First-principles data

| crystal | symmetry | case | theory | remark | result | experiment |
|---|---|---|---|---|---|---|
| RbAgO | I4/mmm | - | HSE06@PBE | - | theoretical band-gap energy 2.9 eV | - |
| epsilon-Ti2N | P42/mnm | -0.5% biaxial strain in the (001) plane | SCAN | - | density of electronic states g(E) within roughly 0.2 eV on either side of the Fermi level 0.459 states/eV per atom | - |
| Ir3HgN | Pm-3m | - | DFT (PBE) | - | ΔH_f 0.7 eV atom⁻¹ | - |
| Mg14SnSb | Amm2 | -2.4% biaxial strain in the (001) plane | PET-OMat-S (machine-learned potential) | - | elastic strain energy 6.059 meV/atom; direction-averaged in-plane stress σ_ip (positive for tension) -1.821 GPa | - |
| Sc3Y3AlN7 | Cm | in the unit cell of Sc3In3AlN7 | DFT (r2SCAN) | - | theoretical band-gap energy 0.4 eV | - |
| MgGeO3 | P4mm | 0.5 GPa | PBE0@PBE | - | theoretical lowest direct bandgap 4.820 eV | MgGeO3 (Pbca) at ambient pressure: optical gap 5.68 eV (polycrystal, 295 K, diffuse reflectance) |
| VNbC2 | P4/mmm | - | DFT-LDA | - | density of electronic states g(E) within roughly 0.4 eV on either side of the Fermi level 0.524 states/eV per atom | - |
| Hf2TiVN4 | P2/m | - | MACE-MPA-0 (machine-learned potential) | - | mean atomic volume 10 Å3/atom | - |
| Hf2ZrSSe5 | P3m1 | - | DFT (PBE) | doubtful: it includes the strain energy of another functional's geometry | ΔH_f -1.4 eV atom⁻¹ | - |
| TaCr4C5 | R-3m | spin-paired calculation | BLYP | doubtful: it includes the strain energy of another functional's geometry | energy difference ΔE relative to the ferromagnetically initialised solution 26.25 meV per Cr atom | - |
| ordered Hf0.75Zr0.25N | Cmmm | uniaxially strained by +1.5% along [001] | DFT (PBE) | - | density of electronic states g(E) within roughly 0.2 eV on either side of the Fermi level 0.322 states/eV per atom; elastic strain energy 2.884 meV/atom; stress along the uniaxial loading direction (positive for tension) 5.046 GPa | - |
| SnMoS4 | P2_1/m | -1% biaxial strain parallel to (001) | PBE+D3(BJ) | - | density of electronic states g(E) within roughly 0.4 eV on either side of the Fermi level 0.245 states/eV per atom; elastic strain energy 2.388 meV/atom; direction-averaged in-plane stress σ_ip (positive for tension) -1.916 GPa | - |
| ordered Sn0.5Ge0.5S | Cm | - | DFT (r2SCAN) | doubtful: it relaxed to a cell whose proportions differ from the given one's by over 8% | mean atomic volume 23 Å3/atom | - |
| Pb2ZrHfO6 | R3m | - | SevenNet-0 (machine-learned potential) | - | lowest zone-centre optic mode frequency (negative when imaginary) -74.21 cm^-1 | - |
| CdSn2O3 | C2/m | - | DFT (PBEsol) | - | theoretical band-gap energy 1.1 eV | - |
| permingeatite (Cu3SbSe4) | - | +3% biaxial strain parallel to (001) | DFT (PBE) | - | mean atomic volume 25 Å3/atom | unstrained Cu3SbSe4 (I-42m): volume 22.59 Å³/atom (diffraction) |
| In2AlSbAs2 | I-4m2 | -2% biaxial strain parallel to (001) | PET-OMat-S (machine-learned potential) | without LO-TO splitting | highest optical phonon frequency at Γ 329 cm^-1 | - |
| WSSe | P-3m1 | - | PBE+D3(BJ) | - | ΔH_f -0.8 eV atom⁻¹ | - |
| Sr2ZrFeO6 | Fm-3m | - | DFT (PBE) | - | mean atomic volume 12 Å3/atom | - |
| TlMnF3 | Pm-3m | - | DFT (PBE) | not the ground state | ΔH_f -2.2 eV atom⁻¹ | - |
| Ti2SiN | R-3m | - | DFT (PBE) | - | theoretical band-gap energy 0.0 eV | - |
| ordered Sn0.5Si0.5O2 | P321 | - | DFT-LDA | - | mean atomic volume 19 Å3/atom | - |
| Sc2Te3 | - | 2D sheet | hybrid DFT (HSE06) | - | theoretical band-gap energy 1.1 eV | - |
| SbS2 | C2/c | - | PET-MAD-S 1.6 (machine-learned potential) | - | mean atomic volume 24 Å3/atom | - |